Simulation summary

formula & symmetry & system & theory & remark & volume [Å^3/atom] & experimental value \\
\hline
MgHgBeS3 & Imm2 & -1.5% biaxial strain in the (001) plane & PET-OMAD-S (machine-learned potential) & - & 20 & - \\
Al$_{4}$AsInP$_{4}$ & R3m & - & DFT-LDA & - & 21 & - \\
Ba$_{2}$H$_{4}$Pt & I4/mmm & - & HSE06 hybrid DFT & - & 18 & - \\
SrAg4 & I4/mmm & - & DFT (PBEsol) & - & 21 & - \\
CaSn$_{2}$ & P$\bar{3}$m1 & under uniaxial strain of +1.5% in the [11$\bar{2}$0] direction & PET-OMat-S (machine-learned potential) & - & 31 & - \\
Lu$_{2}$MgOY & P4/mmm & - & vdW-DF-cx & - & 21 & - \\
zirconium germanate (ZrGeO$_{4}$) & Cmmm & - & r2SCAN+D3(BJ)-ATM & - & 11 & ZrGeO4 (I41/a): volume 10.41 Å³/atom (diffraction) \\
CuIrSrZn & R3m & - & DFT (PBEsol) & - & 21 & - \\
Lu$_{2}$NbO$_{8}$V & I$\bar{4}$ & - & PET-OMAD-S (machine-learned potential) & - & 12 & - \\
Fe$_{9}$Ge & C2/m & at 10 GPa & r2SCAN meta-GGA & - & 11 & - \\
Cd$_{2}$SSe & P$\bar{4}$m2 & - & vdW-DF2 & - & 30 & - \\
Al4P2AsSb & I-4 & - & r2SCAN meta-GGA & - & 23 & - \\
Pd3Ag & Pmm2 & - & DFT (PBEsol) & - & 15 & - \\
NbRuTaW & F$\bar{4}$3m & - & DFT-LDA & - & 15 & - \\
BiMn$_{2}$ & P4/nmm & - & r2SCAN meta-GGA & not the ground state; doubtful & 20 & - \\
InNiPtSc & I$\bar{4}$m2 & - & r2SCAN meta-GGA & - & 16 & - \\
CoIrSi$_{2}$ & Pmn2$_{1}$ & - & PET-OMat-S (machine-learned potential) & - & 13 & - \\
BrClILi$_{3}$ & Cc & biaxial ε$_{∥}$ = -0.75%, (100) plane & DFT (PBEsol) & - & 25 & - \\
HfNb$_{5}$ & C2/m & - & DFT (PBEsol) & - & 18 & - \\
AgSSeY & P3m1 & biaxial ε$_{∥}$ = -0.5%, (0001) plane & CHGNet 0.3.0 (machine-learned potential) & - & 25 & - \\
AgBa$_{2}$Cu & R3m & - & HSE06 hybrid DFT & - & 40 & - \\
carbon ditelluride (CTe$_{2}$) & Ibam & - & optB88-vdW & - & 34 & - \\
CrSe2 & Pa-3 & - & r2SCAN meta-GGA & - & 19 & - \\
Ba2Sr2AsSbBr2 & P2/m & - & MACE-MPA-0 (machine-learned potential) & - & 39 & - \\
fcc gold & - & biaxial ε$_{∥}$ = +3%, (111) plane & r2SCAN meta-GGA & - & 18 & unstrained Au (Fm-3m): volume 16.88 Å³/atom (293 K, diffraction) \\
AlBGaInP$_{4}$ & I$\bar{4}$ & - & DFT (PBEsol) & - & 19 & - \\
AuNb$_{3}$ & Pm$\bar{3}$n & biaxial ε$_{∥}$ = +0.5%, (110) plane & PET-MAD-S 1.6 (machine-learned potential) & - & 18 & unstrained AuNb3 (Pm-3n): volume 17.56 Å³/atom (diffraction) \\
V2TiSiC4 & P3m1 & - & WC & - & 11 & - \\
S$_{6}$Sn$_{2}$Te & P$\bar{3}$1m & - & PBEsol+D3(BJ) & - & 22 & - \\
Al$_{2}$NP & P3m1 & at 1.5 GPa & DFT (PBEsol) & - & 15 & - \\
GaLaNSi & P4/nmm & - & HISS & - & 18 & - \\
AlB$_{2}$N$_{3}$ & Imm2 & biaxial ε$_{∥}$ = +1%, (010) plane & optB88-vdW & - & 8 & - \\